When KYbSiS4 (space group P21) is calculated with optB86b-vdW, the formation energy from the elements is -1.34 eV/atom.
We ran r2SCAN-L on defect chalcopyrite Ga2Se4Zn (space group #82) and found that its mean atomic volume is 24.4 Å3/atom.
We ran LAK on A15 AlNb3 and found that its mean atomic volume is 18.1 Å3/atom.
When cubic Br6Rb2Te is calculated with r²SCAN, the theoretical direct band gap is 2.42 eV.
We ran BLYP on C15 Mo2Zr and found that its mean atomic volume is 19.0 Å3/atom. Experimentally, it has a volume of 18.20 Å³/atom (diffraction).
We ran LAK on AuHf (space group #129) and found that its mean atomic volume is 20.1 Å3/atom.
When Heusler Co2SnTi (space group #225) is calculated with GGA-PBE, the mean atomic volume is 14.1 Å3/atom. Experiment gives it a volume of 13.96 Å³/atom (diffraction).
We ran r2SCAN+rVV10 on Be2C (space group #225) and found that its K0 is 208 GPa.
When inverse spinel CoGa2O4 (space group #74) (after r2SCAN+U structural relaxation) is calculated with G₀W₀@r2SCAN+U with spin-orbit coupling, the theoretical energy gap is 2.68 eV. Measurements on CoGa2O4 (spinel, Fd-3m) find an optical gap of 3.55 eV (single crystal, ellipsometry).
When wolframite NiO4W is calculated with r²SCAN, the cohesive energy is 5.97 eV/atom.
When tetradymite-type Sb2SeTe2 (space group #166) is calculated with r2SCANh, the unit-cell edge length a is 4.205 angstrom and the lattice parameter c is 31.444 angstrom. In the lab, it shows a = 4.178, c = 29.896 Å (rhombohedral tetradymite, 300 K, hexagonal setting, powder XRD).
We ran revTPSS on BCo (space group #62) and found that its theoretical energy gap is 0.00 eV. In the lab, it shows a band gap of 0 eV (a metal, no gap).